First-principles data

Q: What does HSE give for the (11-20) surface of SrY2S3 (strontium yttrium sulfide) [P-3m1] (t_film = 7.9 Å)?
A: The theoretical E_gap is 0.00 eV.

Task: estimate the HSE06@PBE result for ordered MoS0.75Te1.25 [Cm].
Answer: theoretical E_gap 0.81 eV

Q: What does r2SCAN+rVV10 give for ordered W3Se0.5S1.5 [Amm2]?
A: The theoretical E_gap is 0.00 eV.

Task: estimate the HSE result for the (110) surface of Ca5PdAu4 intermetallic [P4/mmm] (t_film = 10.0 Å).
Answer: theoretical E_gap 0.00 eV

Task: estimate the WC result for ZnHgAs4 [F222].
Answer: theoretical E_gap 0.00 eV

Q: What does HSE give for Ba6FeCoC8 (barium iron cobalt carbide) [P-1]?
A: The theoretical E_gap is 0.00 eV.

Q: What does r²SCAN give for the (110) surface of YSc4Hf intermetallic [Amm2] (t_film = 8.3 Å)?
A: The theoretical E_gap is 0.00 eV.

Q: What does r²SCAN give for CoNi5In2 intermetallic [I4/mmm]?
A: The theoretical E_gap is 0.00 eV.

Task: estimate the HSE result for Ca3V2O7 (calcium vanadium oxide) [I4/mmm].
Answer: theoretical E_gap 0.00 eV

Task: estimate the optPBE-vdW result for Mn [R-3m].
Answer: theoretical E_gap 0.00 eV
In the lab, Mn (P4132) shows a band gap of 0 eV (a metal, no gap).

Q: What does HSE give for the Bi2Si2O7 (110) surface [C2/m] (t_film = 16.7 Å)?
A: The theoretical E_gap is 3.62 eV.

Task: estimate the r2SCAN+rVV10 result for a 2D sheet of Ta2CrSe6 (tantalum chromium selenide) [C2/m] (2-layer).
Answer: theoretical E_gap 0.00 eV